{"compound": "trigonal Si3As4", "space_group": "P31c", "system": "-2.4% biaxial strain in the (0001) plane", "method": "PET-MAD-S 1.6+D3(BJ) (machine-learned potential)", "remark": "without LO-TO splitting", "highest zone-center phonon frequency [cm-1]": 448}
{"compound": "tetragonal MnFeSi4", "space_group": "I422", "method": "MACE-MPA-0 (machine-learned potential)", "remark": "without LO-TO splitting", "highest zone-center phonon frequency [cm-1]": 340}
{"compound": "cubic LuCu2Tl", "space_group": "Fm-3m", "method": "vdW-DF-cx", "remark": "without LO-TO splitting", "highest zone-center phonon frequency [cm-1]": 172}
{"compound": "cubic NaCaIn3P4", "space_group": "P-43m", "system": "on the lattice of NaSrIn3P4", "method": "PBE+D4", "remark": "doubtful; without LO-TO splitting", "highest zone-center phonon frequency [cm-1]": 346}
{"compound": "ZrNbSi2", "space_group": "Pmc21", "method": "PET-OMat-S (machine-learned potential)", "remark": "without LO-TO splitting", "highest zone-center phonon frequency [cm-1]": 417}
{"compound": "Ba2LaNbO6", "space_group": "Fm-3m", "method": "GGA-PBE", "remark": "without LO-TO splitting", "highest zone-center phonon frequency [cm-1]": 768}
{"compound": "trigonal LaLuO2S", "space_group": "P3m1", "system": "-1.5% biaxial strain in the (0001) plane", "method": "SevenNet-l3i5 (machine-learned potential)", "remark": "without LO-TO splitting", "highest zone-center phonon frequency [cm-1]": 671}
{"compound": "Cu2ZnSnO4", "space_group": "P-3m1", "method": "rigid-ion Morse (force field)", "remark": "without LO-TO splitting", "highest zone-center phonon frequency [cm-1]": 1012}
{"compound": "cubic TiGeO4", "space_group": "F-43m", "system": "at 6 GPa", "method": "BLYP", "remark": "without LO-TO splitting", "highest zone-center phonon frequency [cm-1]": 1072}
{"compound": "HfTi2TaO8", "space_group": "Imm2", "method": "MACE-MPA-0 (machine-learned potential)", "remark": "without LO-TO splitting", "highest zone-center phonon frequency [cm-1]": 728}
{"compound": "trigonal SiGe", "space_group": "P3m1", "system": "+3% biaxial strain in the (0001) plane", "method": "Tersoff (force field)", "remark": "without LO-TO splitting", "highest zone-center phonon frequency [cm-1]": 489, "observed": "Si0.5Ge0.5 (diamond-type random alloy, Fd-3m): highest zone-centre phonon = 490 cm⁻¹ (film, 300 K, Raman scattering)"}
{"compound": "orthorhombic RhAgCuIn", "space_group": "Pmmm", "method": "vdW-DF-cx", "remark": "without LO-TO splitting", "highest zone-center phonon frequency [cm-1]": 225}
{"compound": "monoclinic In3GaAlN5", "space_group": "Cm", "method": "MACE-MPA-0 (machine-learned potential)", "remark": "without LO-TO splitting", "highest zone-center phonon frequency [cm-1]": 631}
{"compound": "3R-YCuO2", "system": "+0.5% uniaxial strain along [0001]", "method": "GGA-PBE", "remark": "without LO-TO splitting", "highest zone-center phonon frequency [cm-1]": 645}
{"compound": "rhombohedral MgI2", "space_group": "R-3m", "system": "-2.4% biaxial strain in the (0001) plane, other dimensions held", "method": "SevenNet-l3i5+D3(BJ) (machine-learned potential)", "remark": "without LO-TO splitting", "highest zone-center phonon frequency [cm-1]": 239}
{"compound": "SnSi11", "space_group": "P-4m2", "system": "+3% biaxial strain in the (001) plane, other dimensions held", "method": "GGA-PBEsol", "remark": "without LO-TO splitting", "highest zone-center phonon frequency [cm-1]": 464}
{"compound": "tetragonal Zn3SeTe2", "space_group": "I-4m2", "method": "Stillinger-Weber (force field)", "remark": "without LO-TO splitting", "highest zone-center phonon frequency [cm-1]": 308}
{"compound": "rhombohedral MgSiN2", "space_group": "R3m", "method": "GGA-PBE", "remark": "without LO-TO splitting", "highest zone-center phonon frequency [cm-1]": 1030, "observed": "MgSiN2 (wurtzite-derived orthorhombic, Pna21): highest zone-centre phonon = 1026 cm⁻¹ (powder, Raman)"}
{"compound": "GeSi3", "space_group": "R3m", "system": "+1% biaxial strain in the (0001) plane", "method": "Tersoff (force field)", "remark": "without LO-TO splitting", "highest zone-center phonon frequency [cm-1]": 506, "observed": "Si0.75Ge0.25 (diamond-type random alloy, Fd-3m): highest zone-centre phonon = 502 cm⁻¹ (film, 300 K, Raman scattering)"}
{"compound": "tetragonal In2Co3Ni3C2", "space_group": "P-4m2", "method": "PET-OMat-S (machine-learned potential)", "remark": "without LO-TO splitting", "highest zone-center phonon frequency [cm-1]": 649}
{"compound": "tetragonal SnGeO4", "space_group": "I41/a", "method": "GGA-PBEsol", "remark": "without LO-TO splitting", "highest zone-center phonon frequency [cm-1]": 766}
{"compound": "cubic VC", "space_group": "Fm-3m", "system": "on the lattice of TiC", "method": "rev-vdW-DF2", "remark": "without LO-TO splitting", "highest zone-center phonon frequency [cm-1]": 414}
{"compound": "rhombohedral Si7C3", "space_group": "R3m", "method": "GFN1-xTB (tight binding)", "remark": "doubtful: it relaxed to a cell whose proportions differ from the given one's by over 8%; without LO-TO splitting", "highest zone-center phonon frequency [cm-1]": 696}
{"compound": "cubic SrNbO3", "system": "-1.5% uniaxial strain along [110]", "method": "PET-OMAD-S (machine-learned potential)", "remark": "without LO-TO splitting", "highest zone-center phonon frequency [cm-1]": 628}
{"compound": "GaBP2", "space_group": "R3m", "system": "+0.8% biaxial strain in the (0001) plane", "method": "GGA-PBE", "remark": "without LO-TO splitting", "highest zone-center phonon frequency [cm-1]": 710}
{"compound": "GeSi5", "space_group": "Imm2", "system": "at 2 GPa", "method": "PET-OMat-S (machine-learned potential)", "remark": "without LO-TO splitting", "highest zone-center phonon frequency [cm-1]": 508}
{"compound": "cubic CaSe", "space_group": "Fm-3m", "system": "on the lattice of PbSe", "method": "rev-vdW-DF2", "remark": "without LO-TO splitting", "highest zone-center phonon frequency [cm-1]": 124, "observed": "unstrained CaSe (Fm-3m): highest zone-centre phonon = 168 cm⁻¹ (single crystal, infrared reflection)"}
{"compound": "rhombohedral SrFe2ZrO6", "space_group": "R32", "method": "rigid-ion Morse (force field)", "remark": "without LO-TO splitting", "highest zone-center phonon frequency [cm-1]": 848}
{"compound": "trigonal Y3ScIn4B4N12", "space_group": "P3m1", "method": "PET-MAD-S 1.6 (machine-learned potential)", "remark": "without LO-TO splitting", "highest zone-center phonon frequency [cm-1]": 1057}
{"compound": "tetragonal TiIn", "space_group": "P4/mmm", "system": "on the lattice of TiAl", "method": "GGA-PBE", "remark": "without LO-TO splitting", "highest zone-center phonon frequency [cm-1]": 310}
{"compound": "HfRh3", "space_group": "Pm-3m", "system": "-3.6% biaxial strain in the (001) plane, other dimensions held", "method": "r²SCAN", "remark": "without LO-TO splitting", "highest zone-center phonon frequency [cm-1]": 250}
{"compound": "monoclinic SnSiO4", "space_group": "C2", "method": "MACE-MPA-0 (machine-learned potential)", "remark": "without LO-TO splitting", "highest zone-center phonon frequency [cm-1]": 1107}